Task: estimate the r2SCAN meta-GGA result for hexagonal La-Pd-In compound La<sub>3</sub>PdIn<sub>5</sub> (P-62m, #189).
Answer: volume 27.0 Å³/atom

Q: What does r2SCAN meta-GGA give for PrCe2Na3S6 (C2/m)?
A: The volume is 24.9 Å³/atom.

Task: estimate the r2SCAN+U+rVV10 result for Mn2VBr6 (C2/m).
Answer: volume 26.5 Å³/atom

Task: estimate the r2SCAN meta-GGA result for monoclinic Sc-Zr-In compound Sc<sub>2</sub>Zr<sub>4</sub>In<sub>3</sub> (C2/m, #12).
Answer: volume 22.7 Å³/atom

Task: estimate the r2SCAN meta-GGA result for hexagonal Cm(BF<sub>4</sub>)<sub>3</sub> (P6<sub>3</sub>/m, #176).
Answer: volume 12.7 Å³/atom

Q: What does r2SCAN meta-GGA give for tetragonal Ba-Ag-Zn-Ga compound Ba<sub>2</sub>Ag<sub>3</sub>ZnGa<sub>4</sub> (P-4m2, #115)?
A: The volume is 23.1 Å³/atom.

Q: What does r2SCAN+rVV10 give for monoclinic palladium iridium telluride PdIrTe<sub>4</sub> (P2/m, #10)?
A: The volume is 24.6 Å³/atom.

Task: estimate the r2SCAN meta-GGA result for monoclinic Hf<sub>2</sub>V<sub>4</sub>Ge<sub>3</sub>C<sub>3</sub> (C2/c, #15).
Answer: volume 13.0 Å³/atom

Q: What does r2SCAN+rVV10 give for monoclinic strontium silver iridium bromide SrAg<sub>2</sub>IrBr<sub>8</sub> (P2/m, #10)?
A: The volume is 28.0 Å³/atom.

Q: What does r2SCAN meta-GGA give for orthorhombic titanium chromium germanide Ti<sub>2</sub>CrGe<sub>6</sub> (C222, #21)?
A: The volume is 15.5 Å³/atom.

Q: What does r2SCAN+U give for tetragonal copper chromium protactinium oxide CuCr<sub>2</sub>PaO<sub>8</sub> (I-4m2, #119)?
A: The volume is 12.7 Å³/atom.

Task: estimate the r2SCAN+rVV10 result for orthorhombic cesium thallium strontium chloride CsTl<sub>2</sub>SrCl<sub>5</sub> (Immm, #71).
Answer: volume 35.5 Å³/atom

Task: estimate the r2SCAN meta-GGA result for rhombohedral nickel zinc arsenide Ni<sub>3</sub>Zn<sub>2</sub>As (R-3m, #166).
Answer: volume 12.6 Å³/atom

Q: What does r2SCAN meta-GGA give for orthorhombic Ta-Ir-Au compound TaIrAu (Imm2, #44)?
A: The volume is 16.2 Å³/atom.

Q: What does r2SCAN meta-GGA give for monoclinic lanthanum palladium carbide La<sub>4</sub>PdC (C2/c, #15)?
A: The volume is 28.9 Å³/atom.

Task: estimate the r2SCAN+rVV10 result for monoclinic rubidium thallium neptunium sulfide Rb<sub>2</sub>TlNpS<sub>4</sub> (P2/m, #10).
Answer: volume 29.1 Å³/atom

Q: What does r2SCAN+U give for monoclinic potassium cerium europium oxide K<sub>3</sub>Ce<sub>2</sub>EuO<sub>6</sub> (C2/m, #12)?
A: The volume is 17.6 Å³/atom.

Q: What does r2SCAN meta-GGA give for orthorhombic La-Co-Ga compound La<sub>3</sub>CoGa<sub>10</sub> (Pmmm, #47)?
A: The volume is 20.4 Å³/atom.

Task: estimate the r2SCAN+U result for triclinic LiCuP<sub>3</sub>O<sub>9</sub> (P-1, #2).
Answer: volume 12.0 Å³/atom
Experimentally, LiCuP3O9 (P-1) has a volume of 11.98 Å³/atom (diffraction).

Task: estimate the r2SCAN+rVV10 result for C8H20N6S2 (Cc).
Answer: volume 9.0 Å³/atom

Q: What does r2SCAN meta-GGA give for orthorhombic Co-Al compound Co<sub>5</sub>Al (Cmmm, #65)?
A: The volume is 11.2 Å³/atom.

Task: estimate the r2SCAN meta-GGA result for NiPd4Zn (P4/mmm).
Answer: volume 13.9 Å³/atom

Task: estimate the r2SCAN meta-GGA result for hexagonal lanthanum rhodium silicide LaRh<sub>6</sub>Si<sub>4</sub> (P-6m2, #187).
Answer: volume 14.8 Å³/atom

Task: estimate the r2SCAN meta-GGA result for MnZn3 (P63/mmc).
Answer: volume 14.0 Å³/atom
Experimentally, MnZn3 (Pm-3m) has a volume of 14.38 Å³/atom (diffraction).

Q: What does r2SCAN meta-GGA give for monoclinic bismuth osmium oxide Bi<sub>5</sub>Os<sub>2</sub>O<sub>12</sub> (C2/m, #12)?
A: The volume is 14.7 Å³/atom.

Q: What does r2SCAN+U give for Sr2SmCu2GaO7 (Ima2)?
A: The volume is 13.2 Å³/atom.

Task: estimate the r2SCAN meta-GGA result for monoclinic indium tin sulfide In<sub>14</sub>Sn<sub>5</sub>S<sub>26</sub> (Cm, #8).
Answer: volume 22.9 Å³/atom

Task: estimate the r2SCAN meta-GGA result for Fe2Pd7 (Fmmm).
Answer: volume 14.5 Å³/atom

Task: estimate the r2SCAN meta-GGA result for Al2Pd5Ce (I4/mmm).
Answer: volume 16.2 Å³/atom

Q: What does r2SCAN meta-GGA give for monoclinic lanthanum molybdenum nitride LaMoN<sub>3</sub> (Pm, #6)?
A: The volume is 13.5 Å³/atom.

Q: What does r2SCAN meta-GGA give for rhombohedral Sc-Ir-Al compound Sc<sub>4</sub>Ir<sub>2</sub>Al (R-3m, #166)?
A: The volume is 19.2 Å³/atom.

Task: estimate the r2SCAN+U result for MnAl2TiO6 (R3).
Answer: volume 9.5 Å³/atom